Calculated properties

[LDA] HfZrTi2O8 in C222, orthorhombic: cell volume per atom = 12.4 Å3/atom
[PBE+D3(BJ)] PdTaNbS6 in Cm, monoclinic: cell volume per atom = 18.6 Å3/atom
[PET-OMat-S (machine-learned potential)] PtNiGeSi in P2_1/m, monoclinic: cell volume per atom = 14.7 Å3/atom
[EAM (force field)] B2 AlPt: cell volume per atom = 15.4 Å3/atom
[GGA-PBEsol] InGaMgO4 in R3m: cell volume per atom = 11.7 Å3/atom
[GGA-PBEsol] tetragonal palladous oxide in P4_2/mmc, tetragonal: cell volume per atom = 12.3 Å3/atom [observed: volume 12.23 Å³/atom (diffraction)]
[GGA-PBEsol] MgCdSe2 in R-3m, rhombohedral: cell volume per atom = 21.4 Å3/atom
[LAK] Cs12BiSb3 in Pm-3m, cubic: cell volume per atom = 51.3 Å3/atom
[GGA-PBE] NiCo2Si6 in Immm: cell volume per atom = 13.0 Å3/atom
[GGA-PBE] Ag2BrCl in P4/mmm, tetragonal: cell volume per atom = 23.5 Å3/atom
[GGA-PBEsol] Y2ZnS4 in Fd-3m: cell volume per atom = 22.9 Å3/atom
[PET-OMAD-S (machine-learned potential)] La2YSe3 in Immm: cell volume per atom = 25.7 Å3/atom